## SrSnO3 in Imma, -1% biaxial strain in the (100) plane
r²SCAN results
50th-percentile optical transition energy: 9.679 eV
strain energy Es: 3.147 meV/atom
mean in-plane stress (negative in compression): -3.535 GPa

## Au2CdGeS4 in I-42m
PET-MAD-S 1.6 (machine-learned potential) results
remark: without LO-TO splitting
highest phonon wavenumber at q = 0 (without LO–TO splitting): 336 cm-1

## CaTaN2 in I41/amd
MS0 results
remark: doubtful: it includes the strain energy of another functional's geometry
formation enthalpy: -0.99 eV per atom
experimental value: CaTaN2 (R-3m): formation enthalpy -643.7 kJ/mol (powder, high-temperature oxide melt drop solution calorimetry)

## TiPt2S2Se4 in Cm, lattice parameters set to ZrPt2S2Se4 values
M06-SX results
calculated VBM–CBM gap: 1.36 eV

## PbMgLa2O5 in Immm
PBEsol+D3 results
directionally averaged hole effective mass (harmonic mean): 0.882 m0

## Ca4Zn2As2BiSb in Cm
r²SCAN results
formation enthalpy: -1.00 eV per atom

## Pd9Ni2Te in P4/mmm
GGA-PBEsol results
DOS within ~0.4 eV of EF: 1.335 states/eV per atom
degree of spin polarisation around EF: -33.38 %
maximum spin magnetic moment on a single atom: 0.790 μ_B

## HgZnTe2 in P3m1
LDA results
mean atomic volume: 29.9 Å3/atom

## Mg3STe2 in Imm2
N12-SX results
calculated smallest valence-to-conduction band gap at the same k-point: 3.188 eV

## CoBiO in R-3m
PBEsol+DMFT results
maximum dynamically screened moment of a d shell in the paramagnetic state: 2.795 μ_B
max. d-shell μ_inst: 2.849 μ_B

## Nb3W6Ta2Mo in Immm, at 1.5 gigapascals
HISS results
calculated VBM–CBM gap: 0.00 eV

## Sr2Zn3Cd5 in P-4m2
HSE06 results
DOS within ~0.2 eV of EF: 0.438 states/eV per atom

## TiTaIrNi5 in Pmm2, -1% (010) biaxial strain
HSE06 results
mean atomic volume: 12.1 Å3/atom

## Mg2SiO4 in C2/m
GGA-PBEsol results
mean atomic volume: 9.1 Å3/atom
experimental value: Mg2SiO4 (Pnma): volume 10.37 Å³/atom (295 K, diffraction)

## Nb3Mn5Co3Zn in P3m1
PET-OMat-S (machine-learned potential) results
formation enthalpy: -0.15 eV per atom

## NaBrF2 in R-3m, at 10 gigapascals
SCAN+rVV10 results
electron effective mass m*: 0.73 m0

## Nb2MnIn in P4/mmm
MACE-MPA-0 (machine-learned potential) results
elastic constant C44: 35.92 GPa
Poisson's ratio (Hill): 0.387
polycrystalline longitudinal elastic wave velocity vl: 4.542 km/s
transverse acoustic velocity vT in polycrystalline form: 1.954 km/s
θD from elastic constants: 253.3 K

## FeCo8 in I4/mmm, -1% uniaxial deformation along [110]
GGA-PBEsol results
average Poisson strain: 0.382 %

## Ta5V3N6 in C2/m
r²SCAN results
bulk modulus B0: 315 GPa

## AgAuS in Ima2
r²SCAN+D3(BJ) results
calculated VBM–CBM gap: 0.31 eV

## PdTe in Fm-3m
r²SCAN results
formation enthalpy: -0.29 eV per atom
experimental value: PdTe (P63/mmc): formation enthalpy -9 kcal/mol (298 K)

## Sc3Au2Hg in P4/mmm
PET-OMat-S (machine-learned potential) results
wavenumber of the lowest-lying optical phonon at the Brillouin zone centre (negative if imaginary): 47.55 cm-1

## PdPbI6 in R-3m, +1.5% biaxial strain parallel to (0001), zero out-of-plane strain
r²SCAN results
strain energy Es: 1.199 meV/atom
mean in-plane stress (negative in compression): 0.264 GPa

## Sr2SnO2S2 in C2/m
GGA-PBEsol results
mean atomic volume: 19.6 Å3/atom